DFT results

formula  space group  system  experiment  theory  remark  result
Al1 N3 Sc2  P3̄m1  -  -  DFT-LDA  doubtful: it includes the strain energy of another functional's geometry  formation energy from the elements -2.29 eV/atom
Ga3AlAs3Sb  Pmm2  -  -  r2SCAN+D3(BJ)  -  orientationally averaged effective hole mass (harmonic average) 0.151 m_0
Cd1 Mg1 O5 Zn3  R3m  +1.5% biaxial strain in the (10-10) plane  -  DFT (PBE)  -  atomic volume 13.4 Å³ per atom
C2 Si1 Ti1  P3m1  P3m1 order with 25% unlike pairs  -  revPBE  doubtful: it includes the strain energy of another functional's geometry  relative energy E_rel (reference: P63mc ordering) -35.13 meV per atom
Hg8 S5 Se3  P3m1  +1.6% uniaxial strain along [0001]  -  PET-OMAD-S (machine-learned potential)  -  E_strained − E_unstrained 1.333 meV per atom; longitudinal stress in uniaxial tension (+) or compression (−) 1.005 GPa
Ru3 Se1 Te5  Cm  -  -  r2SCAN meta-GGA  -  atomic volume 23.2 Å³ per atom
Cd5S3SeTe  Imm2  -  -  rev-vdW-DF2  doubtful: it includes the strain energy of another functional's geometry  formation energy from the elements -0.62 eV/atom
Nb1 S8 W3  P6̄m2  -  -  PBE+D3(BJ)  -  atomic volume 17.7 Å³ per atom
Al1 Ni2  P3̄m1  -  -  DFT-LDA  -  density of states within about 0.2 eV of the Fermi energy 0.531 states/eV per atom
Hg1 Na4 Tl3  P4̄m2  -  -  DFT (PBE)  doubtful  density of states within about 0.2 eV of the Fermi energy 0.269 states/eV per atom
Al3 Ni1 Rh1 Ru1  P4mm  -  -  MACE-MPA-0 (machine-learned potential)  without LO-TO splitting  ω_max(Γ) 345 cm-1
Pb1 Se1 Te1 Zn1  R3m  -  -  GLLB-SC  -  calculated bandgap energy 1.89 eV
N5 Ti1 Zr4  R3̄m  +1% biaxial strain in the (0001) plane  -  DFT (PBE)  -  density of states within about 0.2 eV of the Fermi energy 0.352 states/eV per atom
C2 Ge1 Ti1  P6₃mc  +1.6% biaxial strain in the (0001) plane, other dimensions held  -  PBE0  -  calculated direct band gap 2.945 eV
Cd1 P2 S6 Zn1  C2  -  -  PBE+D3  -  calculated direct band gap 2.410 eV
rock-salt YSb  Fm-3m  at 1.5 GPa  -  r2SCAN meta-GGA  -  calculated bandgap energy 0.00 eV
layered hexagonal AlN  P63/mmc  -0.75% biaxial strain in the (10-10) plane  AlN (F-43m): highest zone-centre phonon 646 cm⁻¹ (film, infrared spectroscopic ellipsometry)  DFT (PBE)  without LO-TO splitting  ω_max(Γ) 680 cm-1
Bi2 K1 Li1 O6  R32  -  -  TPSS  doubtful: the gap is so narrow that the bands may be inverted  orientationally averaged effective hole mass (harmonic average) 2.813 m_0
B1 indium nitride  -  -  -  DFT-LDA  -  modulus of rigidity (Hill average) 109.6 GPa; aggregate Young's modulus Y (VRH) 275.4 GPa; C11 305.5 GPa; C12 130.2 GPa; C44 127.3 GPa; Poisson's ratio (Voigt–Reuss–Hill average) 0.257
Cr4 Mn3 O12 Y1  Im3̄  -  -  PBE+U  -  maximum local spin moment 3.980 μB
As1 Li4 P3 Zn4  P4̄3m  -  -  SevenNet-0 (machine-learned potential)  -  formation energy from the elements -0.55 eV/atom
Mg3CdHgSSe4  Pm  -  -  HSE06@PBE  -  calculated direct band gap 1.550 eV
cubic barium titanate  Pm3̄m  +5.4% shear strain between [001] and [110]  unstrained BaTiO3 (P4mm): electron mass 6.5 m_e  DFT (PBEsol)  -  electron band mass 0.56 m_0
RuPt2Ni  P4/mmm  -3.6% uniaxial strain along [110]  -  DFT (PBE)  -  frequency of the lowest Γ-point optical mode (negative values denote imaginary frequencies) 101.4 cm-1